Computed values

Co3Ga2Ge2 (Immm)
functional: r2SCAN meta-GGA
volume: 13 Å³/atom

full-Heusler FeCo₂Si
functional: OFR2
volume: 11 Å³/atom

Si₂Se (Cmcm, #63)
functional: r2SCANh
volume: 24 Å³/atom

TaK₇As₄ (Pmn2₁, #31)
functional: r2SCAN meta-GGA
volume: 32 Å³/atom
measured: volume 32.23 Å³/atom (diffraction)

lead fluoride (Fm3̄m, #225)
functional: r2SCAN meta-GGA
volume: 17 Å³/atom
measured: volume 17.38 Å³/atom (diffraction)

digallium pentatelluride (I4/m, #87)
functional: r2SCAN+rVV10
volume: 32 Å³/atom

Sr2Mn2O5 (Pbam)
functional: r2SCAN+U
volume: 13 Å³/atom
measured: volume 12.58 Å³/atom (diffraction)

K₃O₃N (I4cm, #108)
functional: r2SCAN meta-GGA
volume: 19 Å³/atom
measured: volume 19.74 Å³/atom (diffraction)

chalcopyrite BeSiAs₂
functional: r2SCAN0
volume: 19 Å³/atom

Hf3Se (Cmcm)
functional: r2SCAN meta-GGA
volume: 20 Å³/atom

Cu₆Ca₅O₁₂ (P2/c, #13)
functional: r2SCAN meta-GGA
volume: 12 Å³/atom
measured: volume 12.23 Å³/atom (diffraction)

Al₂Mg₃Se₆ (R3̄m, #166)
functional: r2SCAN+rVV10
volume: 23 Å³/atom